DFT-PBE gives BN2Sb [R3m] a N(E) within ~0.2 eV of E_F of 0.228 states/eV per atom and an average band velocity magnitude at E_F of 4.975 10⁵ m/s.
DFT-r2SCAN gives AgCuO4V [Pnma] a maximum local spin moment of 0.610 μB. In experiments on it, the ordered moment is 0.13 μB (for Cu, 0.13 K, neutron powder diffraction).
DFT-PBEsol gives Gd2TiN3 [Immm] (-2% biaxial strain in the (100) plane) a longest Ti–neighbour distance in the first coordination sphere of 2.311 Å and an ε_zz (z normal to the (100) plane) of 1.290 %.
DFT-r2SCAN predicts that Y3BiMn4O14 [R-3m] has a magnetic moment per atom of 0.5 Bohr magnetons per atom.
MACE-MPA-0 (machine-learned potential) gives yttrium monotelluride [P-6m2] (+1.5% biaxial strain in the (0001) plane) a volume per atom of 30 Å3/atom. As measured, unstrained YTe (Fm-3m) has a volume of 28.57 Å³/atom (diffraction).
DFT-PBE predicts that dipotassium telluride [Fm-3m] has a volume per atom of 47 Å3/atom. As measured, it has a volume of 46.50 Å³/atom (diffraction).
DFT-PBE gives trihafnium tetranitride [I-43d] a calculated electronic band gap of 1.9 eV. In the lab, Hf3N4 (cubic (c-Hf3N4), I-43d) shows a band gap of 1.8 eV.
DFT-PBEsol predicts that Ag2Ga2S3Se [Cm] (P1 order with 67% unlike pairs) has a configurational energy (C2 ordering taken as zero) of 28.95 meV atom⁻¹.
DFT-PBE predicts that HfO4Sn [Cmmm] has a calculated density of 7.860 g/cm3, a ⟨d_NN⟩ of 2.093 Å, a lattice parameter a of 6.853 Å, a unit-cell parameter b of 6.903 Å, a c lattice constant of 3.226 Å and an average distance from the Hf site to its 6 nearest neighbors of 2.101 Å.
DFT-PBEsol gives Co5Ru [C2/m] (-3% biaxial strain in the (100) plane) a magnetic moment per atom of 1.1 Bohr magnetons per atom.
PBE+D3(BJ) gives MoSSe [P3m1] a ΔE relative to the P-6m2 ordered structure (35% unlike pairs) of -2.168 meV atom⁻¹.
TPSS predicts that HfO6RuSn2 [C2/m] (remark: doubtful: it includes the strain energy of another functional's geometry) has a ΔE_f of -1.8 eV atom⁻¹.
LAK gives Hf5C2N3 [R-3m] (+1.2% biaxial strain in the (0001) plane) a N(E) within ~0.2 eV of E_F of 0.213 states/eV per atom.
PBE+U predicts that beta-Mn2V2O7 [C2/m] (+2% biaxial strain in the (100) plane) has a volume per atom of 13 Å3/atom. In the lab, unstrained Mn2V2O7 (C2/m) shows a volume of 12.85 Å³/atom (diffraction).
GW (G0W0 from PBEsol) gives WZ aluminium arsenide (+1.5% uniaxial strain along [1-100]) a calculated electronic band gap of 2.2 eV. When unstrained AlAs (zincblende, F-43m) is measured, the band gap is 2.15 eV (300 K, indirect).
DFT-PBEsol predicts that Bi2FeO6Ru [R3] (-3% biaxial strain in the (11-20) plane, other dimensions held) (remark: doubtful) has a spin polarisation near the Fermi level of -73.14 %, a maximum local spin moment of 1.480 μB and a strain energy of 25.19 meV atom⁻¹.
DFT-PBE gives tin(IV) oxide [I4/m] (+0.8% uniaxial strain along [001]) a strain energy of 0.647 meV atom⁻¹ and a σ (uniaxial, tension positive) of 1.761 GPa.
PBE0@PBE predicts that Ge3N4 [I-43d] has a calculated electronic band gap of 4.0 eV.
GW (G0W0 from PBE) gives ordered Si0.5Sn0.5 [R-3m] a calculated minimum direct band gap of 0.903 eV.
DFT-PBE predicts that a freestanding sheet of chromic chloride has an ionisation energy of 6.7 eV.
DFT-PBEsol gives AsNb5P5Ta [Cm] (+0.75% biaxial strain in the (010) plane) a lattice parameter a of 11.92 Å, a unit-cell parameter b of 3.308 Å, a c lattice constant of 10.11 Å, a calculated density of 7.602 g/cm3, a ⟨d_NN⟩ of 2.530 Å and a min. Nb–1NN distance of 2.518 Å.
DFT-PBEsol gives AsGaInP [R3m] (+3.6% biaxial strain in the (0001) plane) a strain energy of 24.12 meV atom⁻¹ and a mean in-plane stress σ_∥ (positive = tensile) of 4.348 GPa.
PBE+D3(BJ) predicts that LiMo3S6 [P-3m1] (at 1.5 GPa) has a N(E) within ~0.2 eV of E_F of 0.544 states/eV per atom.
DFT (LDA) predicts that Hf3MoN4 [Imm2] has a N(E) within ~0.2 eV of E_F of 0.336 states/eV per atom.